First-principles data

TaBi₂NaO₆ (space group R3), ordered, space group R3, 46% unlike pairs / r²SCAN / heat of formation -2.03 eV/atom
PbN₃Br (space group P2₁/m), same cell size and shape as PbN₃Cl / MS1 / median energy of optical transitions 5.373 eV
PdCr₂Se₆ (space group P3̄1m), at 2 GPa / GGA-PBEsol / atomic volume 18.6 Å³ per atom
SnAl₄GeTe₂ (space group I4̄), -1.2% strain applied along the [110] axis / HSE / conduction-band effective mass 0.21 m_0
C₂₆H₁₇F₂NO₄ (space group P1̄), at 6 GPa / r2SCAN+D3(BJ) / frequency of the lowest Γ-point optical mode (negative values denote imaginary frequencies) 51.10 1/cm
PN₂Br₅ (space group P1) / rev-vdW-DF2 / calculated E_g^dir 1.739 eV
Cr₆V₇ (space group R3̄m), (0001) plane strained biaxially by +1.5% / GGA-PBEsol / E_strained − E_unstrained 5.053 meV per atom / average of the two in-plane principal stresses (tension taken as positive) 4.760 GPa
Zn₄Zr₃Si₂ (space group P6̄2m) / GGA-PBEsol / electronic DOS in a window of about ±0.2 eV centered on the Fermi energy 0.690 states/eV per atom / G_H 48.68 GPa / Hill-averaged Young's modulus 129.8 GPa / elastic stiffness coefficient c11 158.5 GPa / elastic stiffness coefficient c12 104.5 GPa / elastic stiffness coefficient c13 116.2 GPa
HfTaTeSSe2 (space group C2/m), +1.6% biaxial strain in the (010) plane / LDA / electronic DOS in a window of about ±0.4 eV centered on the Fermi energy 0.419 states/eV per atom
Cu₁₃Pd₂ (space group P1̄), +3% biaxial (001) strain at constant perpendicular cell length / HISS / electronic DOS in a window of about ±0.4 eV centered on the Fermi energy 0.237 states/eV per atom
Co₂Mg (space group Fd3̄m) / r²SCAN / volumetric mass density 5.957 g/cm3 / average nearest-neighbour interatomic distance 2.549 Å / lattice parameter along the a axis 6.819 Å / mean bond length between the Co site and its 6 nearest neighbours 2.411 Å
C₂N₂Se (space group Cmce), at 6 GPa / rVV10 / atomic volume 15.9 Å³ per atom [expt.: C2N2Se (Pbca) at ambient pressure: volume 18.94 Å³/atom (200 K, diffraction)]